| formula | space group | case | functional | atomic volume [A^3/atom] | expt. |
|---|---|---|---|---|---|
| AlBN2 | P3m1, No. 156 | +4.5% equibiaxial strain in (0001) | PW91 | 9 | - |
| Ga3NAs2 | P3m1 | - | DFT (PBE) | 20 | - |
| Sb2BiClI2 | Pmc21 | - | DFT-LDA | 33 | - |
| Mn2FeNi | P4/mmm, No. 123 | +1% equibiaxial strain in (100) | MEAM (force field) | 12 | - |
| IrCu2 | P-3m1, No. 164 | -3% equibiaxial strain in (0001) | DFT (PBE) | 13 | - |
| ordered InP0.25As0.75 | Pmm2, No. 25 | -2.4% equibiaxial strain in (001) | vdW-DF-cx | 28 | - |
| 1T-TiSe2 | P-3m1, No. 164 | at 2 GPa | r2SCAN meta-GGA | 21 | TiSe2 (P-3m1) at ambient pressure: volume = 21.60 Å³/atom (diffraction) |
| PdSe | P42/m, No. 84 | - | PET-OMAD-S (machine-learned potential) | 19 | PdSe (P42/mbc): volume = 19.50 Å³/atom (153 K, diffraction) |
| TlGaBi2 | P4/mmm, No. 123 | uniaxially strained by -0.8% along [100] | DFT (PBEsol) | 28 | - |
| AgCo | R-3m, No. 166 | - | DFT (PBE) | 15 | - |
| VSi5C6 | P-4m2, No. 115 | uniaxially strained by +1.5% along [001] | PET-OMAD-S (machine-learned potential) | 11 | - |
| CoAg2Cu | Pmm2, No. 25 | at 12 GPa | DFT-LDA | 13 | - |